HgSn(BO3)2 [R-3]
functional: r²SCAN+rVV10
ΔHf: -2.0 eV atom⁻¹

Zr2CoSi2 [C2/m, monoclinic]
functional: r2SCAN
largest local moment: 0.92 Bohr magnetons
spontaneous magnetization: 0.00 T
magnitude of the spin polarization at the Fermi level: 0.00 %
E(lowest non-FM order) − E(FM): -11 meV per magnetic atom

MgMo2O4 [Fd-3m, cubic], (100) slab
functional: r²SCAN+U
ionization potential: 4.0 eV

Ti5ON4 [Immm]
functional: r2SCAN
bulk modulus B0: 280 GPa

Ti7GeO16 [Pc, monoclinic], (100) slab
functional: r2SCAN
surface energy γ: 1.2 J m⁻²

Gd2Zr2O7 [Fd-3m, cubic]
functional: r²SCAN+rVV10
me*: 0.81 m_0

Sr8Cr7WO32 [P1, triclinic], (100) slab, NSP calculation
functional: r2SCAN
surface energy γ: 0.4 J m⁻²

Sr4Ga6O13 [Iba2, orthorhombic]
functional: HSE06
mean atomic volume: 12 Å³/atom

ordered CdTe0.2S0.8 [I-4m2, tetragonal]
functional: r²SCAN+rVV10
density ρ: 5.08 g/cm3
energy relative to competing phases: 23 meV atom⁻¹
cohesive energy per atom: 2.85 eV atom⁻¹

LiCa3OsO6 [R-3c, rhombohedral]
functional: HSE06
theoretical bandgap: 2.7 eV

chalcopyrite CdSiAs2
functional: HSE06
theoretical smallest direct band-gap energy Eg,dir: 1.52 eV
theoretical band gap including spin-orbit coupling: 1.47 eV
measured: band gap = 1.6 eV, band gap = 1.6 eV (chalcopyrite, 298 K)

TiSnO4 [I41md, tetragonal]
functional: HSE06 with spin-orbit coupling where it matters, at 300 K
HSE06 electron DOS mass: 1.07 m_0